DFT results

[PBE] A-type Gd2O3: lattice parameter along the a axis = 3.744 angstrom, lattice parameter c = 5.961 angstrom, mass per unit volume = 8.321 g/cm3, mean nearest-neighbour (NN) spacing = 2.326 angstrom, shortest center-to-vertex distance in the Gd coordination polyhedron = 2.252 angstrom, longest Gd–neighbour distance in the first coordination sphere = 2.621 angstrom [expt.: Gd2O3 (cubic, Ia-3): density = 7.65 g/cm³ (theoretical density)]
[PBEsol] Bi2InGaO6 [P-6m2, hexagonal], external pressure of 3 GPa: lattice parameter along the a axis = 3.650 angstrom, lattice parameter c = 12.20 angstrom, mass per unit volume = 8.241 g/cm3, mean nearest-neighbour (NN) spacing = 2.079 angstrom, shortest center-to-vertex distance in the O coordination polyhedron = 1.847 angstrom, longest O–neighbour distance in the first coordination sphere = 2.371 angstrom
[PBE+U] CsK2V8O17 [Cm, monoclinic]: lattice parameter along the a axis = 16.02 angstrom, cell parameter along the b axis = 3.936 angstrom, lattice parameter c = 11.98 angstrom, angle between the a and c axes of the conventional cell = 95.70 °
[PBEsol] α-Mg3Sb2: lattice parameter along the a axis = 4.557 angstrom, lattice parameter c = 7.177 angstrom, mass per unit volume = 4.071 g/cm3, mean nearest-neighbour (NN) spacing = 2.877 angstrom [expt.: a = 4.562, c = 7.229 Å (trigonal, CaAl2Si2-type, 299.45 K, synchrotron powder XRD), density = 4.088 g/cm³ (α)]
[PBE] BaAg2ZrTe4 [Cmm2, orthorhombic], under uniaxial strain of +1% in the [010] direction: lattice parameter along the a axis = 8.792 angstrom, cell parameter along the b axis = 10.71 angstrom, lattice parameter c = 6.079 angstrom, mass per unit volume = 5.537 g/cm3, mean nearest-neighbour (NN) spacing = 2.845 angstrom, shortest center-to-vertex distance in the Ba coordination polyhedron = 3.331 angstrom
[PBEsol] Cs2BrCl [P4/mmm, tetragonal]: lattice parameter along the a axis = 5.881 angstrom, lattice parameter c = 4.161 angstrom, mass per unit volume = 4.399 g/cm3, mean nearest-neighbour (NN) spacing = 3.602 angstrom
[r²SCAN] PbSc2B2O7 [R32, rhombohedral], under uniaxial strain of +2% in the [0001] direction: lattice parameter along the a axis = 5.136 angstrom, lattice parameter c = 26.67 angstrom, mass per unit volume = 3.521 g/cm3, mean nearest-neighbour (NN) spacing = 1.611 angstrom, shortest center-to-vertex distance in the Pb coordination polyhedron = 2.594 angstrom, longest Pb–neighbour distance in the first coordination sphere = 2.594 angstrom
[PBEsol] Cd [R-3m, rhombohedral]: lattice parameter along the a axis = 3.207 angstrom, lattice parameter c = 7.110 angstrom, mass per unit volume = 8.845 g/cm3, mean nearest-neighbour (NN) spacing = 3.007 angstrom [expt.: Cd (hexagonal, P63/mmc): density = 8.65 g/cm³ (298 K)]
[PBE+D3(BJ)] Se [P3_121, trigonal], (0001)-plane biaxial strain: +1%: lattice parameter along the a axis = 4.100 angstrom, lattice parameter c = 5.109 angstrom, mass per unit volume = 5.289 g/cm3, mean nearest-neighbour (NN) spacing = 2.440 angstrom, shortest center-to-vertex distance in the Se coordination polyhedron = 2.440 angstrom, longest Se–neighbour distance in the first coordination sphere = 2.440 angstrom [expt.: unstrained Se (hexagonal (hP3), P3121): a = 4.366, c = 4.959 Å; unstrained Se (α, blue, hexagonal, P3121): density = 4.79 g/cm³ (293 K)]
[PBE] Sb2FeGaO6 [R3, rhombohedral], (0001)-plane biaxial strain: -3%: lattice parameter along the a axis = 5.482 angstrom, lattice parameter c = 14.57 angstrom, mass per unit volume = 6.109 g/cm3, mean nearest-neighbour (NN) spacing = 1.948 angstrom, shortest center-to-vertex distance in the O coordination polyhedron = 1.912 angstrom, longest O–neighbour distance in the first coordination sphere = 2.218 angstrom
[PBE] Ag2ClBr [R-3m]: lattice parameter along the a axis = 4.054 angstrom, lattice parameter c = 19.76 angstrom, mass per unit volume = 5.864 g/cm3, mean nearest-neighbour (NN) spacing = 2.845 angstrom, shortest center-to-vertex distance in the Cl coordination polyhedron = 2.828 angstrom, longest Cl–neighbour distance in the first coordination sphere = 2.828 angstrom
[PBE+U] Cu2CrF5 [C2/c]: lattice parameter along the a axis = 10.32 angstrom, cell parameter along the b axis = 5.499 angstrom, lattice parameter c = 7.532 angstrom, angle between the a and c axes of the conventional cell = 110.2 °
[r²SCAN] CaPbHf2O6 [Amm2]: lattice parameter along the a axis = 4.093 angstrom, cell parameter along the b axis = 8.072 angstrom, lattice parameter c = 8.186 angstrom, mass per unit volume = 8.597 g/cm3, mean nearest-neighbour (NN) spacing = 2.125 angstrom
[PBEsol] Cs4F2ICl [P4/m]: lattice parameter along the a axis = 8.332 angstrom, lattice parameter c = 4.043 angstrom, mass per unit volume = 4.330 g/cm3, mean nearest-neighbour (NN) spacing = 3.059 angstrom
[PBEsol] GeSi5N8 [R-3m, rhombohedral]: lattice parameter along the a axis = 5.528 angstrom, lattice parameter c = 13.61 angstrom, mass per unit volume = 4.498 g/cm3, mean nearest-neighbour (NN) spacing = 1.817 angstrom, shortest center-to-vertex distance in the N coordination polyhedron = 1.778 angstrom, longest N–neighbour distance in the first coordination sphere = 1.952 angstrom
[r²SCAN] Na2La2Si3O10 [I4/mmm, tetragonal], (001)-plane biaxial strain: -2.4%: lattice parameter along the a axis = 3.443 angstrom, lattice parameter c = 29.99 angstrom, mass per unit volume = 5.307 g/cm3, mean nearest-neighbour (NN) spacing = 1.877 angstrom, shortest center-to-vertex distance in the Na coordination polyhedron = 2.300 angstrom, longest Na–neighbour distance in the first coordination sphere = 2.452 angstrom